compound & space group & case & measured & method & remark & result \\
\hline
Ti$_{2}$NbSi$_{2}$ & #127 & - & - & revTPSS & - & near-Fermi-level density of states (DOS, window half-width ≈ 0.4 eV) 0.507 states/eV per atom \\
CrTiHfN$_{3}$ & #156 & - & - & PBEsol+DMFT & not the ground state & largest local d moment surviving at long times in the paramagnet 1.819 μ_B; largest instantaneous d-electron local moment 2.383 μ_B \\
La$_{2}$IrPd(010) surface & #11 & t$_{film}$ = 8.7 Å & - & PET-MAD-S 1.6 (machine-learned potential) & - & γ$_{surf}$ 1.09 J m-2 \\
SrNi$_{2}$Ge & #194 & - & - & DFT (PBEsol) & - & near-Fermi-level density of states (DOS, window half-width ≈ 0.4 eV) 0.614 states/eV per atom \\
Cs3CdCl5 & I4/mcm & neutral Cl vacancy (6-fold site), 36-atom cell & - & AM05 & - & theoretical largest E$_{g}$ near the Fermi energy 1.865 eV; theoretical electronic gap between occupied and empty levels 0.777 eV \\
Hf$_{3}$Ir & #223 & - & - & vdW-DF-cx & - & near-Fermi-level density of states (DOS, window half-width ≈ 0.4 eV) 1.115 states/eV per atom \\
Ag$_{2}$AlGaTe$_{4}$ & #82 & - & - & r2SCAN meta-GGA & - & a 6.369 Å; c-axis length 12.10 Å \\
Fe$_{4}$SiGe$_{3}$ & #146 & - & - & DFT (PBEsol) & - & near-Fermi-level density of states (DOS, window half-width ≈ 0.4 eV) 0.865 states/eV per atom; spin polarization ratio near the Fermi energy -40.48 %; maximum local spin moment 1.087 μ_B; FeSi–FeGe mixing energy (P213 endmembers as reference) 21.43 meV per atom \\
YSc2H3I6 & Cm & - & - & rVV10 & doubtful: the k-points may have missed a band edge, or a crossing of bands & m$_{h}$* (harmonic average over directions) 1.669 m0 \\
Ta3W3C2N4 & P3m1 & neutral C vacancy (next to 6 W), 48-atom cell & - & HSEsol & - & near-Fermi-level density of states (DOS, window half-width ≈ 0.4 eV) 0.137 states/eV per atom \\
CaCu$_{4}$P$_{2}$ & #166 & substitutional Si on the P site ($\mathrm{Si_{P}}$), 1 out of 8 & - & DFT-LDA & - & near-Fermi-level density of states (DOS, window half-width ≈ 0.4 eV) 0.220 states/eV per atom \\
Th$_{2}$N$_{2}$S(11$\bar{2}$0) surface & #164 & t$_{film}$ = 12.0 Å & - & HSE06 hybrid DFT & - & theoretical energy gap 2.36 eV \\
Hf$_{6}$FeNi & #12 & neutral H interstitial ($\mathrm{H_{i}}$), 32-atom host supercell & - & HSE06 hybrid DFT & - & near-Fermi-level density of states (DOS, window half-width ≈ 0.4 eV) 0.715 states/eV per atom \\
ZnHgAs4 & F222 & - & - & SOGGA & - & near-Fermi-level density of states (DOS, window half-width ≈ 0.4 eV) 0.134 states/eV per atom \\
LiSrP & #187 & - & - & r2SCAN+D4+SOC & - & average volume per atom 22.3 Å³ per atom \\
CrAl$_{7}$ & #225 & neutral Al on the Cr site ($\mathrm{Al_{Cr}}$), 32-atom host supercell & - & HSE06 hybrid DFT & - & near-Fermi-level density of states (DOS, window half-width ≈ 0.4 eV) 0.313 states/eV per atom; spin polarization ratio near the Fermi energy -5.97 %; total spin moment m$_{s}$ of the cell 12.01 μ_B; maximum local spin moment 3.700 μ_B \\
HfTiCu & #129 & - & - & DFT-LDA & - & theoretical energy gap 0.00 eV \\
Ca3Ag3As2Sb & P-62m & (10-10) surface, 18.7 Å film & - & r2SCAN meta-GGA & - & avg. NN distance r$_{NN}$ 2.823 Å; vertical distance between the film's topmost and bottommost nuclei 17.87 Å; smallest interatomic separation 2.604 Å \\
Ti$_{3}$Ru$_{2}$(110) surface & #123 & t$_{film}$ = 4.3 Å & - & HSE12 & - & theoretical energy gap 0.00 eV \\
orthorhombic CuGeO$_{3}$ & #51 & - & optical gap 3.5 eV (roughly, at an unstated temperature, from the absorption edge) & ωB97X & not the ground state & theoretical largest E$_{g}$ near the Fermi energy 8.402 eV; theoretical electronic gap between occupied and empty levels 8.402 eV; maximum local spin moment 0.757 μ_B \\
sodium tin bromide & No. 36 & - & - & HSE06 hybrid DFT & - & m$_{e}$* 0.57 m0 \\
Y2IrSi & Amm2 & (010) surface, 6.2 Å film & - & HSE06 hybrid DFT & - & WF 3.64 eV \\
La$_{2}$FeGaC & #123 & - & - & HSE06 hybrid DFT & doubtful & modulus of rigidity (Hill average) 41.03 GPa; VRH Young's modulus 103.8 GPa; elastic stiffness constant C$_{11}$ 145.8 GPa; elastic stiffness constant C$_{12}$ 31.81 GPa; elastic stiffness constant C$_{13}$ 37.47 GPa; elastic stiffness constant C$_{33}$ 160.3 GPa \\
Co$_{4}$PtNi(110) surface & #25 & t$_{film}$ = 6.2 Å & - & r2SCAN meta-GGA & - & WF 4.98 eV \\
Cs2KRbTe2Se4 & Cm & - & - & r2SCAN meta-GGA & - & m$_{e}$* 0.54 m0 \\
Hf$_{4}$NiSn & #124 & substitutional Bi on the Sn site ($\mathrm{Bi_{Sn}}$), 1 out of 4 & - & BEEF-vdW & - & energy of substitution 0.80 eV \\
CaCdI4 & C2/m & sheet, 1 layer & - & G0W0+BSE & - & binding energy E$_{b}$ of the lowest-energy direct exciton 1.344 eV; excitation energy of the lowest-lying bright excitonic state 4.086 eV \\
RbTlCdSe$_{2}$ & #12 & substitutional P on the Se site ($\mathrm{P_{Se}}$) (3-fold site), 1 out of 12 & - & DFT (PBEsol) & - & energy of substitution 2.11 eV \\
CaIrO$_{4}$ & #14 & substitutional Os on the Ir site ($\mathrm{Os_{Ir}}$), 1 out of 4 & - & r2SCAN meta-GGA & - & near-Fermi-level density of states (DOS, window half-width ≈ 0.4 eV) 0.387 states/eV per atom; spin polarization ratio near the Fermi energy 41.91 %; total spin moment m$_{s}$ of the cell 5.008 μ_B; maximum local spin moment 0.625 μ_B \\
MnFe$_{3}$Co$_{3}$(11$\bar{2}$0) surface & #160 & t$_{film}$ = 3.7 Å & - & DFT (PBEsol) & doubtful & avg. NN distance r$_{NN}$ 2.327 Å; vertical distance between the film's topmost and bottommost nuclei 2.700 Å; smallest interatomic separation 2.233 Å \\
Rb$_{4}$Au$_{2}$O & #12 & neutral vacancy on the Au sublattice ($\mathrm{V_{Au}}$), pure-element reservoirs, 35-atom supercell & - & optB88-vdW & doubtful: it includes the strain energy of another functional's geometry & E$_{form}$ 0.65 eV \\
ScNiGa2 & Cmcm & (001) surface, 6.4 Å film & - & vdW-DF2 & - & WF 4.17 eV \\